{"compound": "GeHfO4", "space_group": "Cmmm", "method": "HSEsol", "computed smallest direct gap [eV]": 3.254}
{"compound": "CaCoOS", "space_group": "Pmmm", "method": "PBE", "net magnetic moment [μB per atom]": 0.5}
{"compound": "Mn2Co3Ni3", "space_group": "P-4m2", "system": "+1% uniaxial strain along [001]", "method": "PBEsol", "net magnetic moment [μB per atom]": 1.2}
{"compound": "NaMgBO3", "space_group": "C2/c", "method": "MACE-MPA-0 (machine-learned potential)", "formation energy [eV per atom]": -2.5}
{"compound": "K4InTaCl12", "space_group": "R-3m", "method": "HSE06@PBE", "computed smallest direct gap [eV]": 3.259}
{"compound": "BaMnSb2", "space_group": "I4/mmm", "system": "under biaxial strain of +2% in the (001) plane", "method": "PBEsol", "largest spin moment on one atom [μB]": 3.662, "energy relative to the unstrained cell [meV/atom]": 5.602, "mean in-plane stress, positive in tension [GPa]": 1.538, "experiment": "BaMnSb2 (I4/mmm): ordered moment = 3.95 μB (for Mn, at 4 K, by neutron diffraction, on a single crystal)"}
{"compound": "Ti4SiGe3", "space_group": "Cm", "method": "PBE", "volume [Å³ per atom]": 17}
{"compound": "Al4N3P", "space_group": "P-6m2", "method": "r2SCAN+D3(BJ)", "volume [Å³ per atom]": 18}
{"compound": "Nb3N2O3", "space_group": "Cmc21", "method": "AM05", "computed band gap [eV]": 0.0}
{"compound": "InGa4P2Sb3", "space_group": "R3m", "system": "+0.75% biaxial strain in the (0001) plane", "method": "PBEsol", "strain normal to the (0001) plane [%]": -0.365}
{"compound": "4H diamond (carbon)", "method": "MS2", "remark": "doubtful: it includes the strain energy of another functional's geometry", "energy relative to the diamond structure [meV/atom]": 10.71}
{"compound": "AlBN2", "space_group": "P3m1", "system": "under biaxial strain of +1% in the (0001) plane", "method": "PET-MAD-S 1.6 (machine-learned potential)", "energy relative to the unstrained cell [meV/atom]": 2.920, "mean in-plane stress, positive in tension [GPa]": 5.581}
{"compound": "Ni", "space_group": "Fm-3m", "method": "PBE", "density of states within about 0.2 eV of the Fermi level [states/eV per atom]": 1.648, "mean Fermi velocity [10⁵ m/s]": 2.864, "spin polarisation near the Fermi level [%]": -78.68, "shear modulus (Hill average) [GPa]": 96.42, "Young's modulus (Hill average) [GPa]": 249.3, "elastic constant C11 [GPa]": 280.6, "experiment": "shear modulus = 76 GPa (fcc), Young's modulus = 215 GPa (fcc), C11 = 247 GPa (cubic, single crystal, 298 K)"}
{"compound": "CuScI3Br", "space_group": "Cm", "method": "optB88-vdW", "hole mass (harmonic mean over directions) [m_e]": 0.752}
{"compound": "YSc2N3", "space_group": "P-3m1", "system": "under biaxial strain of -4.5% in the (0001) plane", "method": "RPBE", "density of states within about 0.2 eV of the Fermi level [states/eV per atom]": 0.036}
{"compound": "TaNbI8", "space_group": "P422", "method": "PET-OMat-S (machine-learned potential)", "remark": "doubtful: it relaxed to a cell whose proportions differ from the given one's by over 8%", "formation energy [eV per atom]": -0.5}
{"compound": "Y2ScGaN4", "space_group": "R-3m", "method": "r2SCAN", "hole mass (harmonic mean over directions) [m_e]": 0.605}
{"compound": "WC2", "space_group": "P6222", "method": "PBEsol", "volume [Å³ per atom]": 9}
{"compound": "rock-salt GeS", "space_group": "Fm-3m", "method": "r2SCAN", "volume [Å³ per atom]": 19, "experiment": "GeS (Pnma): volume = 20.54 Å³/atom (diffraction)"}
{"compound": "HfZrMo4N6", "space_group": "R3", "system": "+0.8% biaxial strain in the (0001) plane", "method": "PET-OMat-S (machine-learned potential)", "energy relative to the unstrained cell [meV/atom]": 1.853, "mean in-plane stress, positive in tension [GPa]": 3.400}
{"compound": "ScGeSbTe4", "space_group": "R3m", "system": "under biaxial strain of +1% in the (0001) plane", "method": "rVV10", "energy relative to the unstrained cell [meV/atom]": 1.281, "mean in-plane stress, positive in tension [GPa]": 0.660}
{"compound": "Cd2STe", "space_group": "P3m1", "method": "r2SCAN+D3(BJ)", "computed smallest direct gap [eV]": 0.500}
{"compound": "AgSb2AlS5", "space_group": "P3m1", "method": "LDA", "volume [Å³ per atom]": 20}
{"compound": "bismuth antimonide", "space_group": "R3m", "system": "under biaxial strain of +4.5% in the (11-20) plane", "method": "PBE+D3(BJ)", "remark": "without LO-TO splitting", "highest zone-center phonon frequency [cm⁻¹]": 127}
{"compound": "TaNb3N4", "space_group": "P-6m2", "method": "LAK", "density of states within about 0.2 eV of the Fermi level [states/eV per atom]": 0.043}
{"compound": "B2 CoGa", "system": "at the lattice parameters of CoAl", "method": "PBE", "remark": "without LO-TO splitting", "highest zone-center phonon frequency [cm⁻¹]": 246}
{"compound": "EuCo2Al9", "space_group": "P6/mmm", "method": "PBE+U", "volume [Å³ per atom]": 17, "experiment": "volume = 17.40 Å³/atom (293 K, diffraction)"}
{"compound": "boron antimonide", "system": "2D sheet", "method": "PET-OMat-S+D3(BJ) (machine-learned potential)", "mean in-plane Young's modulus of the sheet [N/m]": 79.96}
{"compound": "Al2CaS4", "space_group": "Fd-3m", "method": "PW91", "computed band gap [eV]": 2.5, "experiment": "Al2CaS4 (Fddd): band gap = 4.63 eV (single crystal, 300 K, optical energy gap)"}
{"compound": "W3Se4", "system": "2D sheet", "method": "PW91", "density of states within about 0.2 eV of the Fermi level [states/eV per atom]": 0.431}
{"compound": "3R-tungsten disulphide", "space_group": "R3m", "method": "rev-vdW-DF2", "shear modulus (Hill average) [GPa]": 42.36, "Young's modulus (Hill average) [GPa]": 102.7, "energy relative to the trigonal prismatic (2H) structure [meV/atom]": 0.87, "Poisson's ratio (Hill average)": 0.212, "experiment": "WS2 (P63/mmc): Young's modulus = 302.4 GPa (monolayer)"}
{"compound": "Cd4Mn2Se3Te3", "space_group": "Pm", "system": "under biaxial strain of -2.4% in the (001) plane", "method": "PET-OMat-S+D3(BJ) (machine-learned potential)", "energy relative to the unstrained cell [meV/atom]": 7.680, "mean in-plane stress, positive in tension [GPa]": -1.699}